First-principles data

Compound  Space group  Case  observed  Theory  Remark  Result
TaNb3C4  Cmmm  +2% biaxial strain in the (001) plane, other dimensions held  -  MACE-MPA-0 (machine-learned potential)  -  strain energy E<sub>s</sub> 21.54 meV per atom; average in-plane normal stress (+ tensile, − compressive) 14.36 GPa
PbCd<sub>2</sub>S<sub>3</sub>  #9  -3.6% uniaxial strain along [010]  -  DFT-PBEsol  -  average volume per atom 27 A^3/atom
CuAu-type In<sub>0.5</sub>Ga<sub>0.5</sub>As  -  -  -  PET-OMAD-S (machine-learned potential)  -  B<sub>0</sub> 58 GPa
anatase HfO<sub>2</sub>  -  -3% biaxial strain in the (001) plane  -  PET-OMAD-S (machine-learned potential)  -  strain energy E<sub>s</sub> 21.78 meV per atom; average in-plane normal stress (+ tensile, − compressive) -8.517 GPa
HfSnO4  P21/m  +1% biaxial strain in the (010) plane  -  DFT-PBEsol  -  conduction-band effective mass 0.41 m_0
TbCoNiP<sub>3</sub>  #139  -  -  DFT-PBE  -  average volume per atom 14 A^3/atom
Pt<sub>2</sub>NiCu<sub>3</sub>  #164  -2% biaxial strain in the (0001) plane  -  MACE-MPA-0 (machine-learned potential)  -  strain energy E<sub>s</sub> 12.86 meV per atom; average in-plane normal stress (+ tensile, − compressive) -8.150 GPa
YbMnO<sub>2</sub>  #166  -  -  DFT-PBE  not the ground state  mass density 8.960 g/cm³; mean distance to the closest neighbouring atom 2.279 Å; lattice constant a 3.277 Å; lattice parameter c 15.54 Å; mean bond length between the Yb site and its 6 nearest neighbours 2.321 Å
NiSnN2  P3m1  -  -  PET-OMat-S (machine-learned potential)  -  Voigt–Reuss–Hill shear modulus 34.71 GPa; Hill-averaged Young's modulus 96.51 GPa; second-order elastic constant C<sub>11</sub> 233.2 GPa; second-order elastic constant C<sub>12</sub> 128.4 GPa; second-order elastic constant C<sub>13</sub> 97.81 GPa; second-order elastic constant C<sub>33</sub> 212.6 GPa
MgTeO  #146  -  -  MACE-MPA-0 (machine-learned potential)  -  Voigt–Reuss–Hill shear modulus 10.75 GPa; Hill-averaged Young's modulus 30.24 GPa; second-order elastic constant C<sub>11</sub> 75.13 GPa; second-order elastic constant C<sub>12</sub> 52.47 GPa; second-order elastic constant C<sub>13</sub> 44.09 GPa; second-order elastic constant C<sub>33</sub> 60.30 GPa
ZnCu<sub>2</sub>  #139  -  -  DFT-r2SCAN  -  mass density 8.766 g/cm³; mean distance to the closest neighbouring atom 2.500 Å; lattice constant a 2.899 Å; lattice parameter c 8.674 Å; mean bond length between the Zn site and its 14 nearest neighbours 2.678 Å
chalcopyrite CuAlSe<sub>2</sub>  -  +3% biaxial strain in the (001) plane  unstrained CuAlSe2 (chalcopyrite, I-42d): band gap 2.65 eV (110 K, direct)  DFT-HSE06  -  computed E<sub>g</sub>^dir 2.128 eV
ordered Sn<sub>0.5</sub>Ge<sub>0.5</sub>SSe  -  sheet, +2% uniaxial strain along a shortest lattice vector  -  MS2  -  valence band maximum below the vacuum level 6.3 eV
Sc<sub>3</sub>GaSi  #221  -  -  DFT-r2SCAN  -  computed E<sub>g</sub> 0.0 eV
ScAgBr<sub>4</sub>  #10  -  -  PBE+D3(BJ)  -  computed E<sub>g</sub>^dir 1.347 eV
Fe<sub>2</sub>Co<sub>5</sub>Cu<sub>3</sub>  #156  -  -  DFT-PBEsol  -  density of states within about 0.2 eV of the Fermi energy 0.933 states/eV per atom; spin polarization around the Fermi energy -34.99 %; maximum site-projected spin moment 2.198 μ_B
rock salt TiC  #225  -  -  PBEsol+SOC  -  density of states within about 0.2 eV of the Fermi energy 0.153 states/eV per atom; ⟨v<sub>F</sub>⟩ 5.480 10⁵ m/s
AlSc<sub>4</sub>InN<sub>6</sub>  #12  -  -  MACE-MPA-0+D3(BJ) (machine-learned potential)  -  average volume per atom 11 A^3/atom
Pb<sub>3</sub>VO<sub>4</sub>F<sub>3</sub>  #146  -  -  PBE+U  -  maximum site-projected spin moment 0.000 μ_B
WTiO<sub>4</sub>  #65  -  -  SevenNet-0 (machine-learned potential)  doubtful: it relaxed to a cell whose proportions differ from the given one's by over 8%  Voigt–Reuss–Hill shear modulus 37.88 GPa; Hill-averaged Young's modulus 107.3 GPa; Poisson's ratio (Voigt–Reuss–Hill average) 0.416; longitudinal wave velocity of the polycrystalline aggregate 6.113 km s⁻¹; S-wave velocity of the polycrystalline material 2.314 km s⁻¹; Θ<sub>D</sub> (elastic) 345.6 K
8H-SiC  P63mc  +2% biaxial strain in the (0001) plane, other dimensions held  -  GFN1-xTB (tight binding)  -  strain energy E<sub>s</sub> 14.13 meV per atom; average in-plane normal stress (+ tensile, − compressive) 9.618 GPa
Ca<sub>2</sub>GaSi  #38  -  -  PET-OMAD-S (machine-learned potential)  -  average volume per atom 24 A^3/atom
TiSiO4  Cmmm  +1% biaxial strain in the (001) plane, other dimensions held  -  rigid-ion Morse (force field)  -  lowest ω<sub>opt</sub>(Γ) (< 0 if imaginary) -39.52 1/cm
cubic CsSnCl<sub>3</sub>  #221  -  volume 33.35 Å³/atom (diffraction)  DFT-r2SCAN  -  average volume per atom 35 A^3/atom